First-principles data

Fe<sub>2</sub>CoNi<sub>5</sub> [P4/mmm] by EAM (force field) → C44 113.2 GPa
wurtzite ZnSe [P63mc] by PET-OMAD-S (machine-learned potential) → C44 24.67 GPa, Poisson's ratio (Voigt–Reuss–Hill average) 0.303, polycrystalline longitudinal elastic wave velocity v<sub>l</sub> 4.383 km/s, v<sub>t</sub> (polycrystal) 2.328 km/s, Debye temperature Θ<sub>D</sub> from the average sound velocity 274.9 K; vs experiment: ZnSe (F-43m): Poisson's ratio = 0.29, longitudinal speed of sound = 4.58 km/s, transverse speed of sound = 2.46 km/s, Debye temperature = 273 K
CsAlF4 [I-4m2] by DFT (PBEsol) → C44 6.96 GPa, Poisson's ratio (Voigt–Reuss–Hill average) 0.326, polycrystalline longitudinal elastic wave velocity v<sub>l</sub> 2.748 km/s, v<sub>t</sub> (polycrystal) 1.397 km/s, Debye temperature Θ<sub>D</sub> from the average sound velocity 174.2 K
iron palladium [P-6m2] by MACE-MPA-0 (machine-learned potential) → C44 48.23 GPa, Poisson's ratio (Voigt–Reuss–Hill average) 0.338, polycrystalline longitudinal elastic wave velocity v<sub>l</sub> 5.081 km/s, v<sub>t</sub> (polycrystal) 2.514 km/s, Debye temperature Θ<sub>D</sub> from the average sound velocity 347.7 K
CoPdNi [P3m1] by SevenNet-0 (machine-learned potential) → C44 48.86 GPa, Poisson's ratio (Voigt–Reuss–Hill average) 0.367, polycrystalline longitudinal elastic wave velocity v<sub>l</sub> 5.353 km/s, v<sub>t</sub> (polycrystal) 2.452 km/s, Debye temperature Θ<sub>D</sub> from the average sound velocity 353.1 K
NiO [R-3m] by DFT (PBEsol) → C44 104.5 GPa, maximum spin magnetic moment on a single atom 1.264 μB, Poisson's ratio (Voigt–Reuss–Hill average) 0.345, polycrystalline longitudinal elastic wave velocity v<sub>l</sub> 6.792 km/s, v<sub>t</sub> (polycrystal) 3.301 km/s, Debye temperature Θ<sub>D</sub> from the average sound velocity 536.0 K; vs experiment: ordered moment = 2 μB (rhombohedral, for Ni, neutron diffraction), Poisson's ratio = 0.28 (single crystal, 298 K, Voigt-Reuss-Hill average of measured pseudocubic elastic constants), longitudinal speed of sound = 6.58 km/s (trigonal, single crystal, 296 K, Hill average from single-crystal constants, ultrasonic pulse), transverse speed of sound = 3.614 km/s (trigonal, single crystal, 300 K, Hill average from single-crystal constants, ultrasonic pulse), Debye temperature = 579.2 K (trigonal, single crystal, 296 K, from elastic constants, ultrasonic pulse)
CuSnTeSe [R3m] by PET-OMat-S (machine-learned potential) → C44 21.69 GPa, Poisson's ratio (Voigt–Reuss–Hill average) 0.359, polycrystalline longitudinal elastic wave velocity v<sub>l</sub> 3.467 km/s, v<sub>t</sub> (polycrystal) 1.624 km/s, Debye temperature Θ<sub>D</sub> from the average sound velocity 189.9 K
GaLuO<sub>3</sub> [R3c] by MACE-MPA-0+D3(BJ) (machine-learned potential) → C44 67.48 GPa, Poisson's ratio (Voigt–Reuss–Hill average) 0.311, polycrystalline longitudinal elastic wave velocity v<sub>l</sub> 5.398 km/s, v<sub>t</sub> (polycrystal) 2.825 km/s, Debye temperature Θ<sub>D</sub> from the average sound velocity 418.8 K
MgCo<sub>4</sub>O<sub>5</sub> [R3m] by rigid-ion Morse (force field) → C44 28.38 GPa
Au [Fm-3m] by DFT (PBE) → C44 27.75 GPa, Poisson's ratio (Voigt–Reuss–Hill average) 0.434, polycrystalline longitudinal elastic wave velocity v<sub>l</sub> 3.023 km/s, v<sub>t</sub> (polycrystal) 1.035 km/s, Debye temperature Θ<sub>D</sub> from the average sound velocity 133.2 K; vs experiment: C44 = 42 GPa (fcc), Poisson's ratio = 0.42 (hard drawn), longitudinal speed of sound = 3.24 km/s (approximate), transverse speed of sound = 1.2 km/s (approximate), Debye temperature = 165 K (low-temperature value)
magnesium titanium trioxide [R-3], fixed MgSiO<sub>3</sub> cell by rigid-ion Morse (force field) → C44 108.7 GPa
TaNiSi [F-43m] by DFT (PBEsol) → C44 80.56 GPa, Poisson's ratio (Voigt–Reuss–Hill average) 0.328, polycrystalline longitudinal elastic wave velocity v<sub>l</sub> 5.529 km/s, v<sub>t</sub> (polycrystal) 2.799 km/s, Debye temperature Θ<sub>D</sub> from the average sound velocity 381.2 K
Hf<sub>3</sub>W<sub>3</sub>Al<sub>2</sub>C<sub>4</sub> [P3m1] by PET-OMat-S (machine-learned potential) → C44 148.9 GPa
VMoC2 [P4/mmm] by PET-MAD-S 1.6 (machine-learned potential) → C44 108.3 GPa, Poisson's ratio (Voigt–Reuss–Hill average) 0.279, polycrystalline longitudinal elastic wave velocity v<sub>l</sub> 7.950 km/s, v<sub>t</sub> (polycrystal) 4.399 km/s, Debye temperature Θ<sub>D</sub> from the average sound velocity 683.3 K
δ-hafnium(III) nitride by DFT (PBE) → C44 115.6 GPa, Poisson's ratio (Voigt–Reuss–Hill average) 0.260, polycrystalline longitudinal elastic wave velocity v<sub>l</sub> 5.909 km/s, v<sub>t</sub> (polycrystal) 3.366 km/s, Debye temperature Θ<sub>D</sub> from the average sound velocity 490.4 K; vs experiment: C44 = 150 GPa (295 K, neutron scattering), Poisson's ratio = 0.25 (cubic), Debye temperature = 291 K (NaCl type, 298 K, diffraction, X-ray Debye-Waller factors)
ZrSSe [R3m], fixed SnSSe cell by PET-OMat-S (machine-learned potential) → C44 19.72 GPa